DFT results

Compound & Symmetry & System & Theory & Remark & Result & measured \\
\hline
Cd6SeTe5 & #8 & - & LDA & - & E_form -0.39 eV per atom & - \\
ScB2 & - & (11-20) film, about 8 Å thick & PBE & doubtful & average DOS within approximately ±0.2 eV of the Fermi level 0.357 states/eV per atom & - \\
VMoH & #8 & - & PBEsol & - & average DOS within approximately ±0.2 eV of the Fermi level 0.405 states/eV per atom; average Fermi velocity 5.282 10⁵ m/s & - \\
GeP & #12 & 2D form, 2L & HSE06@PBE & - & ionization potential (IP) 5.16 eV & - \\
AlZr & #187 & (11-20) face, 10.8 Å thick & EAM (force field) & - & γ_surf 1.32 J m-2 & - \\
MoRu & #187 & (11-20) face, 5.5 Å thick & PET-OMat-S (machine-learned potential) & - & γ_surf 2.55 J m-2 & - \\
Mg2GeSiN4 & #7 & neutral N vacancy (site 4 of 4), 32-atom simulation cell & PBE & - & mean outward displacement of first-shell atoms from the defect site -0.037 angstrom; maximum displacement of a host atom from its unrelaxed position 0.136 angstrom & - \\
HfZrTiN3 & #5 & C atom occupying a N lattice site (site 2 of 3), site fraction 1/15 & vdW-DF-cx & doubtful: it includes the strain energy of another functional's geometry & substitution energy E_sub 2.05 eV & - \\
Ag & #225 & substitutional Cu, site fraction 1/27 & r2SCAN & doubtful & average DOS within approximately ±0.4 eV of the Fermi level 0.312 states/eV per atom & - \\
ZnSnO3 & #12 & - & PBEsol & doubtful: it includes the strain energy of another functional's geometry & E_form -1.55 eV per atom & - \\
HfZrO4 & #115 & Y atom occupying a Zr lattice site, site fraction 1/4 & PBEsol & - & substitution energy E_sub 2.23 eV & - \\
TiTaNb2C2 & #156 & neutral Nb antisite on the Ta site, 24-atom supercell, referenced to the pure elements & PBEsol & - & defect formation energy 0.15 eV & - \\
CoNiSi4 & #166 & Ge atom occupying a Si lattice site (4-fold site), 6.25% Ge substitution & PBEsol & - & average DOS within approximately ±0.4 eV of the Fermi level 0.207 states/eV per atom & - \\
Nb2SSe3 & P3m1 & N substituting for S, 1 in 4 & PBE+D2 & doubtful: it includes the strain energy of another functional's geometry & substitution energy E_sub 1.33 eV & - \\
BiSbS3 & Pnma & - & PBE+D3(BJ) & - & lattice parameter a 11.07 angstrom; b lattice parameter 3.916 angstrom; cell parameter along the c axis 11.01 angstrom; ρ_calc 5.941 g/cm³; mean NN distance 2.604 angstrom; average spacing between neighboring layers 5.533 angstrom & - \\
Al4C2Si & #166 & (11-20) face, 8.9 Å thick & vdW-DF-cx & doubtful: it includes the strain energy of another functional's geometry & γ_surf 1.48 J m-2 & - \\
Ga4AlPAs4 & #119 & - & MACE-MPA-0 (machine-learned potential) & - & elastic stiffness c44 48.67 GPa; Poisson's ratio (Hill) 0.282; Vickers hardness H_V from an empirical formula 5.574 GPa; polycrystalline longitudinal elastic wave velocity v_l 5.146 km/s; polycrystalline transverse sound velocity 2.836 km/s; Debye characteristic temperature from elastic data 330.7 K & - \\
rutile TiO2 & #136 & (100) face, 7.0 Å thick & PBE & - & mean NN distance 1.883 angstrom; slab thickness d between the centres of the outermost atoms 6.535 angstrom; minimum distance between any two atoms 1.855 angstrom & - \\
SnSi2 & Imm2 & (010) surface, 6.1 Å film, hydrogen-capped & PBEsol & - & surface formation energy with respect to the bulk and H2 molecules 0.315 J m-2 & - \\
Cs2SnBr2I4 & I4/mmm & (101) surface, 20.5 Å film & HSE06@PBE & - & computed E_g 1.30 eV & Cs2SnBr2I4 (alloy, Fm-3m): optical gap = 1.4 eV (film, UV-vis-NIR absorption edge) \\
PtF4 & #43 & (010) face, 9.6 Å thick & PBE & - & work function Φ 8.21 eV & - \\
Ga4Al2N5P & P3m1 & - & PBEsol & - & average DOS within approximately ±0.4 eV of the Fermi level 0.053 states/eV per atom & - \\
GeSe & - & Sb atom occupying a Se lattice site in a sheet, -1% in-plane biaxial strain, 1 in 16 substituted & PBE & doubtful & electron affinity χ 4.58 eV & - \\
zircon-type LaPO4 & - & Cl atom occupying an O lattice site, site fraction 1/24 & PBE & - & computed largest gap near E_F 2.142 eV; computed energy gap between occupied and unoccupied states 1.169 eV & undoped LaPO4 (P21/c): band gap = 8.7 eV \\